DFT results

rhombohedral FeF3 (R-3c) by PBEsol (remark: not the ground state) → calculated ε(lowest unoccupied) − ε(highest occupied) 0.077 eV
GeSi5N8 (R-3m), neutral Si vacancy (6-fold site), 28-atom cell, from the pure elements by PBE → energy of formation 8.8 eV
AlGaSe2, sheet by PET-MAD-S 1.6 (machine-learned potential) → mean in-plane stiffness (2D Young's modulus) 73.19 N/m
monoclinic ordered SiSe0.5S1.5 (C2) by PBE → longitudinal sound speed in the polycrystalline material 4.204 km/s, shear sound speed (polycrystalline) 2.582 km/s, Debye temperature from elastic constants 293.2 K
tetragonal ordered Hf0.25Zr0.75O2 (I-42m), Y(Zr) center (site 1 of 2), substituted fraction x = 1/12 by MACE-MPA-0 (machine-learned potential) → ΔE_sub 1.0 eV
orthorhombic HfZr3Au6In6 (Fmm2), neutral V(In) center (next to 6 Au, 1 Hf, 2 In and 3 Zr), simulation box of 32 atoms by PBE → density of states within about 0.4 eV of the Fermi energy 0.688 states/eV per atom
rhombohedral ordered PbS0.5Se0.5 (11-20) (R-3m), 8.5-Å-thick slab by PBEsol → CBM depth below vacuum 3.5 eV
trigonal Rb2SnF6 (10-10) (P-3m1), 21.4-Å-thick slab by PBEsol → E_vac − E_VBM 7.4 eV
orthorhombic ordered Hf0.5Ti0.5Si (Pmn2_1), Al(Si) center (next to 3 Hf, 2 Si and 4 Ti), substituted fraction x = 1/16 by PET-MAD-S 1.6 (machine-learned potential) → ΔE_sub 0.7 eV
Pt2Al3 (P-3m1) by PBEsol (remark: doubtful: it includes the strain energy of another functional's geometry) → formation energy per atom -1.0 eV/atom [measured: formation enthalpy -475 kJ/mol (quoted from the de Boer and Pretorius compilations)]
alpha-quartz SiO2 (0001) (P3_221), 7.3-Å-thick slab by PBEsol → nearest-neighbor distance averaged over all atoms 1.588 Å, vertical distance between the film's topmost and bottommost nuclei 6.444 Å, separation of the closest pair of atoms 1.524 Å
tetragonal ordered Hf0.5Zr0.5O2 (P-4m2), Sc(Zr) center, substituted fraction x = 1/4 by PBE → a 3.619 Å, c 5.224 Å, doped-site bond distance d_avg, averaged over the 4 nearest neighbours 2.089 Å, ΔV_atom/V_atom -0.170 %
tetragonal ordered Sc0.5Al0.5N (P4/mmm), neutral V(Sc) center, simulation box of 32 atoms by HSE06 → calculated maximum bandgap in the neighbourhood of the Fermi energy 2.116 eV, calculated ε(lowest unoccupied) − ε(highest occupied) 0.000 eV
monoclinic ordered CoGe0.4Si0.6 (C2/m) by PBEsol → formation energy per atom -0.3 eV/atom
monoclinic W2Re2S4Te3Se (Pm) by PBE+D3(BJ) → density of states within about 0.4 eV of the Fermi energy 0.434 states/eV per atom, DOS spin polarization near E_F 3.95 %, highest spin magnetic moment among all atomic sites 0.256 μ_B
orthorhombic NbW2MoS8 (Pmm2), As(S) center (next to 2 Mo and 1 W), substituted fraction x = 1/32 by PBE+D3(BJ) → ΔE_sub 2.0 eV
TiSi3C4 (P3m1), (11-20) surface, 6.3 Å film by PBE → E_vac − E_VBM 4.9 eV
K4ZnAsP (R3m) by r2SCAN → volume per atom 35 Å³ per atom
chalcopyrite AgGaS2 (I-42d) by HSE06@PBE → calculated electronic band gap 2.0 eV [measured: band gap 2.7 eV (chalcopyrite, 298 K)]
GeBi2Te4, Cd substituting for Bi in a sheet, under +1% of biaxial strain in its plane, 1 in 8 by PBEsol (remark: doubtful: the k-mesh, or the interpolation on it, may be too coarse) → vacuum work function 5.4 eV
monoclinic Y2ScInN4 (Cm) by r2SCAN → a 11.09 Å, cell parameter along the b axis 3.362 Å, c 5.815 Å, β angle of the conventional unit cell 99.31 degrees
monoclinic Ca4PSbI2 (C2/m) by PET-OMat-S (machine-learned potential) → volume per atom 33 Å³ per atom
trigonal RbAu3Se2 (P-3m1), Sb(Se) center, substituted fraction x = 1/12 by revPBE+D3(BJ) (remark: doubtful: it includes the strain energy of another functional's geometry) → ΔE_sub 1.5 eV
hexagonal NaSb3F10 (P6_3), As(Sb) center, substituted fraction x = 1/6 by r2SCAN → calculated maximum bandgap in the neighbourhood of the Fermi energy 5.372 eV, calculated ε(lowest unoccupied) − ε(highest occupied) 5.372 eV [measured: undoped NaSb3F10 (P63): band gap 5.0 eV]